monoclinic barium strontium lead telluride Ba<sub>2</sub>SrPbTe<sub>4</sub> in P2/m, #10
functional: r2SCAN meta-GGA
B<sub>0</sub>: 34 GPa

VPd3 in P63/mmc, +1.5% biaxial strain in the (0001) plane
functional: rVV10
density of states within about 0.2 eV of the Fermi energy: 0.866 states/eV per atom
near-E<sub>F</sub> spin polarization: 70.58 %
maximum local spin moment: 1.108 μ_B
magnetocrystalline anisotropy K per atom (K > 0 for an easy axis): -0.097 meV atom⁻¹
E<sub>MCA</sub>/V (easy axis positive): -1.010 MJ/m³
local orbital moment on the most magnetic species: 0.002 μ_B

double perovskite BYNO
functional: DFT-LDA
cell volume per atom: 14.5 A^3/atom
experiment: volume = 14.99 Å³/atom (diffraction)

trigonal H<sub>3</sub>IPb<sub>2</sub> in P-3m1, #164
functional: revTPSS
R(589 nm): 39.45 %
refractive index at a wavelength of 589 nm: 4.292
Im(ñ) at 589 nm: 0.590
refractive index at a wavelength of 193 nm: 1.095
Im(ñ) at 193 nm: 1.947

Ti3Mo in Cmcm
functional: DFT (PBEsol)
cell volume per atom: 15.9 A^3/atom

Al4ZrTi2O12 in R-3
functional: r2SCAN meta-GGA
average electron effective mass: 2.75 m_0

tetragonal In<sub>8</sub>P<sub>7</sub>Sb in P-4m2, #115
functional: evGW0@r2SCAN
calculated direct gap E<sub>g</sub>,dir: 0.954 eV

triclinic C<sub>12</sub>H<sub>10</sub>As<sub>2</sub>Te<sub>2</sub> in P1, #1
functional: DFT-LDA
harmonic average of the effective mass of holes over crystal directions: 0.873 m_0